{"compound": "InGaN₂", "space_group": "#115", "system": "under biaxial strain of -2% in the (110) plane", "method": "SevenNet-l3i5+D3(BJ) (machine-learned potential)", "volume [Å³/atom]": 13.3}
{"compound": "rock-salt CaS", "space_group": "Fm-3m", "system": "-1% uniaxial strain along [001]", "method": "r²SCAN+rVV10", "volume [Å³/atom]": 22.7, "expt.": "unstrained CaS (Fm-3m): volume = 23.03 Å³/atom (diffraction)"}
{"compound": "niningerite (MgS)", "method": "PBE", "volume [Å³/atom]": 17.9, "expt.": "volume = 17.61 Å³/atom (diffraction)"}
{"compound": "InAlPAs", "space_group": "#156", "system": "under biaxial strain of -0.75% in the (0001) plane", "method": "PET-MAD-S 1.6+D3(BJ) (machine-learned potential)", "volume [Å³/atom]": 23.7}
{"compound": "GaIn₂P₃", "space_group": "#156", "method": "PBEsol", "volume [Å³/atom]": 23.6}
{"compound": "Ti2CSn MAX phase", "space_group": "P63/mmc", "method": "LDA", "volume [Å³/atom]": 14.3}
{"compound": "stishovite (SiO₂)", "system": "under 16 GPa", "method": "PET-OMAD-S (machine-learned potential)", "volume [Å³/atom]": 7.5, "expt.": "SiO2 (P42/mnm) at ambient pressure: volume = 7.75 Å³/atom (diffraction)"}
{"compound": "Pt", "method": "PBE", "volume [Å³/atom]": 15.6, "expt.": "volume = 15.09 Å³/atom (diffraction)"}
{"compound": "GaAs", "system": "uniaxially strained by -1.2% along [110]", "method": "LDA", "volume [Å³/atom]": 22.1, "expt.": "unstrained GaAs (F-43m): volume = 22.59 Å³/atom (diffraction)"}
{"compound": "Rb", "space_group": "Im-3m", "system": "+0.8% biaxial strain in the (001) plane", "method": "PBEsol", "remark": "doubtful: the k-mesh, or the interpolation on it, may be too coarse", "volume [Å³/atom]": 86.3, "expt.": "unstrained Rb (Im-3m): volume = 87.10 Å³/atom (5 K, diffraction)"}
{"compound": "anatase (TiO₂)", "method": "r2SCAN", "volume [Å³/atom]": 11.5, "expt.": "volume = 11.36 Å³/atom (diffraction)"}
{"compound": "CdMg₂Bi₂", "space_group": "#164", "method": "PBEsol", "volume [Å³/atom]": 28.2}